DFT results

[r2SCAN meta-GGA] TaMo5Pt2 in P-4m2: density of states within about 0.2 eV of the Fermi level = 1.012 states/eV per atom
[LDA (VWN)] AlB2-type LuB2 in P6/mmm: density of states within about 0.2 eV of the Fermi level = 0.291 states/eV per atom, mean Fermi velocity = 6.824 10⁵ m/s
[DFT (PBEsol)] CsCl-type RhY (remark: doubtful): density of states within about 0.2 eV of the Fermi level = 0.386 states/eV per atom, mean Fermi velocity = 3.920 10⁵ m/s
[DFT (PBE)] Rh2CuAl in Pmm2: density of states within about 0.2 eV of the Fermi level = 0.590 states/eV per atom, mean Fermi velocity = 4.314 10⁵ m/s
[r2SCAN meta-GGA] LiPdAl2 in Fm-3m: density of states within about 0.2 eV of the Fermi level = 0.214 states/eV per atom, mean Fermi velocity = 11.25 10⁵ m/s
[DFT-LDA] hexagonal close-packed Zn: density of states within about 0.2 eV of the Fermi level = 0.186 states/eV per atom, mean Fermi velocity = 14.91 10⁵ m/s
[DFT-LDA] WCu in P4/nmm: density of states within about 0.2 eV of the Fermi level = 0.506 states/eV per atom, mean Fermi velocity = 4.108 10⁵ m/s
[DFT-LDA] LiIrIn2 in Fm-3m: density of states within about 0.2 eV of the Fermi level = 0.347 states/eV per atom, mean Fermi velocity = 9.325 10⁵ m/s, shear modulus (Hill average) = 45.19 GPa, Young's modulus (Hill average) = 121.6 GPa, elastic constant C11 = 156.1 GPa, elastic constant C12 = 119.0 GPa
[DFT (PBEsol)] alpha-Sn in Fd-3m, +2.4% biaxial strain in the (111) plane, other dimensions held: density of states within about 0.2 eV of the Fermi level = 0.100 states/eV per atom, energy relative to the unstrained cell = 11.41 meV/atom, mean in-plane stress, positive in tension = 2.086 GPa
[DFT (PBE)] face-centered cubic Al: density of states within about 0.2 eV of the Fermi level = 0.383 states/eV per atom, mean Fermi velocity = 14.92 10⁵ m/s, Drude plasma energy (mean over directions) = 12.34 eV, resistivity times mean free path, ρλ (mean over directions) = 5.174 10⁻¹⁶ Ω m²; vs expt.: plasma energy 14.8 eV, product of resistivity and mean free path 7.6 10⁻¹⁶ Ω m² (single crystal, by Fuchs' model, residual resistivity against thickness)
[DFT (PBEsol)] beta-NiZn in Pm-3m: density of states within about 0.2 eV of the Fermi level = 0.577 states/eV per atom, mean Fermi velocity = 4.532 10⁵ m/s
[DFT (PBE)] TiWN in I41md: density of states within about 0.2 eV of the Fermi level = 0.564 states/eV per atom